Simulation summary

Crystal; Symmetry; Case; Functional; Remark; Result; measured
orthorhombic PbSe; Cmcm; two-dimensional crystal, 2-layer-thick film; HSEsol; -; theoretical energy gap 1.54 eV; bulk PbSe (phase not stated): band gap 0.27 eV (bulk)
nickeline (NiAs); P6₃/mmc; (101̄0) face, 6.3 Å thick film; DFT (LDA); -; N(E) within ~0.2 eV of E_F 0.886 states/eV per atom; -
monoclinic Ba₂BiTaO₆; C2/m; (0 1 0) face, 12.2 Å thick film; DFT-PBE; -; VBM depth below vacuum 5.23 eV; -
Cd5S3Se2; R3m; (11-20) surface, 6.4 Å film; MS2; -; VBM depth below vacuum 5.96 eV; -
B2 WMo; Pm3̄m; (1 1 0) face, 4.4 Å thick film; DFT-PBEsol; -; N(E) within ~0.2 eV of E_F 1.010 states/eV per atom; -
tetragonal K₂PtH₄; I4/mmm; (1 0 0) face, 5.7 Å thick film; HSE06@PBE; -; electron affinity 1.49 eV; -
CaI2; Pnnm; -; DFT (r2SCAN); -; theoretical energy gap 3.98 eV; CaI2 (P-3m1): band gap 6.0 eV
monoclinic LiBO₂; -; -; DFT (r2SCAN); -; volume per atom 9.2 Å^3/atom; volume 9.26 Å³/atom (diffraction)
monoclinic Sn₃GeS₆Se₂; C2/m; -; PET-OMAD-S (machine-learned potential); -; formation energy -0.36 eV atom⁻¹; -
cubic SrF₂; Fm3̄m; (3 1 1) face, 10.4 Å thick film; DFT-PBEsol; -; "average nearest-neighbour interatomic distance 2.356 Å; geometric slab thickness excluding atomic radii 9.398 Å; min. internuclear distance 2.244 Å"; -
W2Mo; P-3m1; (10-10) surface, 3.9 Å film; SevenNet-0 (machine-learned potential); -; specific surface energy 4.64 J m-2; -
tetragonal W₂MoSi₆; I4/mmm; -; PET-OMat-S (machine-learned potential); without LO-TO splitting; highest Γ-point phonon frequency 431 cm-1; -
monoclinic GeSi₂N₄; Pm; neutral Si-site vacancy (site 4 of 4), supercell size: 28 atoms, reference: pure elements; DFT-PBEsol; -; ΔE_f 11.76 eV; -
monoclinic Ta₂NbGe₃Si₃; C2; -; DFT-PBE; -; N(E) within ~0.2 eV of E_F 0.364 states/eV per atom; -
hexagonal HfS₂; P6₃mc; two-dimensional crystal, layer number N = 1; DFT (LDA); -; VBM depth below vacuum 6.40 eV; -
8H-ZnS; P63mc; -; PW91; -; "theoretical largest eigenvalue gap in the neighborhood of the Fermi level 2.000 eV; theoretical highest occupied to lowest unoccupied eigenvalue gap 2.000 eV"; band gap 3.83 eV (8H)
β-Ge₃N₄; -; (0001) face, 4.6 Å thick film; HSE06@PBE; -; theoretical minimum direct band gap 1.614 eV; -
monoclinic CuGaI₂Br₂; C2/m; -; PET-OMAD-S (machine-learned potential); doubtful: it includes the strain energy of another functional's geometry; formation energy referenced to the C2/m phases of CuGaBr₄ and CuGaI₄ 4.574 meV/atom; -
cubic CaHfIrZn; F4̄3m; (1 1 0) face, 7.0 Å thick film; DFT-PBEsol; -; specific surface energy 1.07 J m-2; -
orthorhombic Ta₂NbC₃; Immm; (0 0 1) face, 9.5 Å thick film; PET-MAD-S 1.6 (machine-learned potential); -; specific surface energy 3.60 J m-2; -
trigonal Sn₂Si₃C₅; P3m1; B replacing C (site 5 of 5), sublattice concentration 1/15; DFT-PBE; -; energy of substitution 1.22 eV; -
monoclinic CdSnI₂Br₂; C2/m; -; rev-vdW-DF2; -; volume per atom 35.4 Å^3/atom; -
orthorhombic MgZnO₂; Pmn2₁; (1 0 0) face, 9.8 Å thick film; rigid-ion Morse (force field); -; specific surface energy 1.27 J m-2; -
cubic InBTeF₄; F4̄3m; Br replacing Te, sublattice concentration 1/4; PET-MAD-S 1.6 (machine-learned potential); -; energy of substitution -1.76 eV; -